r2SCAN+D4 predicts that 2H beta-gallium(II) selenide has a bulk modulus of 31 GPa. When GaSe (P-6m2) is measured, the bulk modulus is 28.6 GPa (the Reuss average, which is a lower bound, from measured elastic constants).
r2SCAN+rVV10 gives Ag2 Ge1 S2 Te1 (Imm2) a mass per unit volume of 5.35 g cm⁻³, an E_compound − E_competing phases of 37 meV atom⁻¹ and a cohesion energy of 3.38 eV/atom.
r2SCAN meta-GGA predicts that C16 Sr1 Ta8 Ti7(301) surface (P-1) has a vacuum work function of 3.41 eV.
r2SCAN meta-GGA gives 3R β-copper thiocyanate a bulk modulus of 53 GPa.
r2SCAN meta-GGA predicts that Ruddlesden-Popper strontium orthotitanate (I4/mmm) (temperature: 300) has a phonon thermal conductivity κph in the direction where it is highest, from the Boltzmann equation with r2SCAN at 300 K of 6.57 W/m-K, a directionally averaged lattice thermal conductivity κl at 300 K for a monoisotopic composition (Peierls–Boltzmann equation, r2SCAN) of 6.08 W/m-K, a four-phonon scattering fraction for heat-carrying modes at 300 K from the Boltzmann transport equation with r2SCAN of 10.9 %, a r2SCAN BTE mean free path Λ50 at 50% thermal conductivity accumulation at 300 K of 11.8 nm, an a-axis lattice thermal conductivity at 300 K (r2SCAN, phonon BTE) of 6.57 W/m-K and a phonon thermal conductivity along b at 300 K from r²SCAN Boltzmann transport calculations of 6.57 W/m-K. Experimentally, Sr2TiO4 (I4/mmm) has a thermal conductivity of 2.9 W/(m K) (film, 200 nm, along c, 295 K, time-domain thermoreflectance).
r2SCAN meta-GGA gives As2 P1 Sr1 (C2/m) a formation energy per atom of -0.74 eV/atom.
HSE06 hybrid DFT gives aluminium sulphide (R-3m) a theoretical band gap Eg of 1.98 eV. Experimentally, Al2S3 (wurtzite) has a band gap of 4.1 eV (298 K).
r2SCAN+rVV10 predicts that Sc5Pb3 (P63/mcm) has a formation energy per atom of -0.61 eV/atom. When it is measured, the formation enthalpy is -490.4 kJ/mol, or -0.6353 eV/atom (high-temperature direct synthesis calorimetry).
r2SCAN meta-GGA gives Ba3 O7 Sc2 (I4/mmm) (remark: with most of the surface rearranged) an elongation of the Wulff shape of 1, a particle flatness (Wulff model) of 1.12, a surface energy weighted by Wulff facet area fractions of 0.59 J/m^2, an energy of formation of a 5 nm nanocrystal of -2.942 eV/atom and a sphericity Ψ of the equilibrium particle shape of 0.874.
r2SCAN meta-GGA gives Li1 Sc2 Te4 Y1(100) surface (I4/mmm) (remark: on (100), N next to Sc, H to Li and Sc) a DFT-r2SCAN energy of side-by-side NH3 dissociation products of -0.09 eV.
HSE06+D3 predicts that I1 Pr1 Te1 (Pmmn) (remark: 4f levels left out) has a theoretical band gap Eg of 2.07 eV.
DFT (PBEsol) predicts that Ir1 La4 (I4_1/amd) has a mass per unit volume of 7.54 g cm⁻³, an E_compound − E_competing phases of 38 meV atom⁻¹ and a density of states at the Fermi energy of 1.25 per eV per atom.
r2SCAN meta-GGA gives La1 Sb1 Te1 (P4/nmm) a V/N of 31.6 Å^3/atom.
r2SCAN meta-GGA gives Mn1 Si1 Y1 (Pnma) a max. atomic moment of 3.65 Bohr magnetons, a net magnetization of 0.00 T, an absolute spin polarisation at the Fermi level of 0.00 % and an E(lowest non-FM order) − E(FM) of -119 meV per magnetic atom.
r2SCAN meta-GGA predicts that Ag1 Er1 Te2(001) surface (P-42_1m) has a r2SCAN molecular adsorption energy of CH4 of -0.19 eV.
r2SCAN meta-GGA gives LuIn17Al6O36 (P1) a mass per unit volume of 6.66 g cm⁻³, an E_compound − E_competing phases of 32 meV atom⁻¹ and a cohesion energy of 5.07 eV/atom.
r2SCAN meta-GGA predicts that Cs5AuBi2 (R-3m) has a mass per unit volume of 5.54 g cm⁻³, an E_compound − E_competing phases of -22 meV atom⁻¹ and a cohesion energy of 1.97 eV/atom.
r2SCAN meta-GGA gives Cd2 Dy1 Pd1 (Cmcm) a mass per unit volume of 9.60 g cm⁻³, an E_compound − E_competing phases of -28 meV atom⁻¹ and a density of states at the Fermi energy of 0.39 per eV per atom.
r2SCAN meta-GGA gives MgHfO3 (R-3) a mass per unit volume of 7.27 g cm⁻³, an E_compound − E_competing phases of 56 meV atom⁻¹ and a cohesion energy of 6.73 eV/atom.
HSE06 hybrid DFT gives Mg2SnGeN4 (Pc) a magnetic moment of 0.00 μB per atom.
evGW0 gives Mg3Zr2O7 (I4/mmm) a theoretical band gap Eg of 2.81 eV.
r2SCAN meta-GGA predicts that Zr2AlSi2 (Immm) has a magnetic moment of 0.00 μB per atom.
r2SCAN meta-GGA gives La5Pd5Cu2 (C2/m) a formation energy per atom of -0.67 eV/atom.
r2SCAN meta-GGA gives rock-salt titanium monocarbide(100) surface (Fm-3m) a meta-GGA (r2SCAN) adsorption energy for *H of -0.52 eV.
r2SCAN meta-GGA predicts that the (041) surface of Hf4O (Cmce) has a r2SCAN molecular adsorption energy of N2 of -3.92 eV.
r2SCAN meta-GGA gives Ni4 Si1 Sn3(10-3) surface (P2_1/m) (NSP calculation) (remark: perhaps lowered by a distortion) a surface energy of 0.99 J/m^2.
r2SCAN meta-GGA gives B18 Ca1 W5 (P3m1) a mass per unit volume of 8.29 g cm⁻³, an E_compound − E_competing phases of 230 meV atom⁻¹, a cohesion energy of 6.54 eV/atom and a density of states at the Fermi energy of 0.19 per eV per atom.
r2SCAN meta-GGA gives B2 Fe5 (C2/c) (elements: metals) (remark: another defect is cheaper) a minimum site-exchange energy of two unlike atoms of 3.19 eV.
r2SCAN+rVV10 predicts that Al2 Cu1 V1(001) surface (P4/mmm) has a surface energy of 1.92 J/m^2.
r2SCAN meta-GGA gives Cd1 Hg1 Mg2 Se4(101) surface (I-42m) a surface energy of 0.53 J/m^2.
r2SCAN meta-GGA gives Hf2Se (P63/mmc) a mass per unit volume of 11.56 g cm⁻³, an E_compound − E_competing phases of -43 meV atom⁻¹, a cohesion energy of 6.02 eV/atom and a density of states at the Fermi energy of 0.35 per eV per atom.
r2SCAN meta-GGA gives O6 Sc3 V1 (R-3) a V/N of 11.5 Å^3/atom.